Simulation summary

tetragonal CoPt₆Ni (P4/mmm) by HISS → net magnetic moment 0.56 μB per atom
hexagonal CoNi₃ (P6̄m2), +1.5% (0001) biaxial strain by HSE06 hybrid DFT → net magnetic moment 1.11 μB per atom [experimental value: unstrained CoNi3 (alloy, Fm-3m): saturation moment per atom = 0.9625 μB (magnetic induction)]
CuAl2O4 (Fd-3m), -1% uniaxial strain along [001] by MVS → net magnetic moment 0.14 μB per atom
FeRhPd (P4/nmm) by GGA-PBEsol → net magnetic moment 1.04 μB per atom
tetragonal Fe₅NiSi₂ (P4̄m2) by GGA-PBEsol → net magnetic moment 1.18 μB per atom
orthorhombic Co₅Fe (Cmmm), cell parameters taken from Cu₅Fe by HSE06 hybrid DFT (remark: doubtful: the cell isn't fully relaxed) → net magnetic moment 2.13 μB per atom
trigonal Ir₃RhCo₆ (P3m1) by HSE06 hybrid DFT (remark: doubtful: the cell isn't fully relaxed) → net magnetic moment 1.46 μB per atom
trigonal RbFeO₆I (P312), at 5 gigapascals by PBEsol+U → net magnetic moment 0.44 μB per atom
Fe5PtCoNi3 (P4mm), +1.6% biaxial strain in the (001) plane, other dimensions held by MGGAC → net magnetic moment 1.92 μB per atom
LuVNO (P4/mmm) by TPSS → net magnetic moment 0.00 μB per atom
L12 Fe₃Ga by r2SCAN+rVV10 → net magnetic moment 1.80 μB per atom
cubic ZrMn₂ (Fd3̄m) by WC → net magnetic moment 0.56 μB per atom
tetragonal Ni₅LiP (P4/mmm), ε_[110] = +1.5%, uniaxial by DFT-LDA → net magnetic moment 0.00 μB per atom
tetragonal Fe₅Pt₄Ni (P4/mmm), ε_[001] = -0.75%, uniaxial by HSE12s → net magnetic moment 1.90 μB per atom
monoclinic Fe₅Ni₆Ga (C2/m) by r2SCAN+rVV10 → net magnetic moment 1.52 μB per atom
orthorhombic CrGa₂Bi₂ (Ibam) by r2SCAN meta-GGA → net magnetic moment 0.42 μB per atom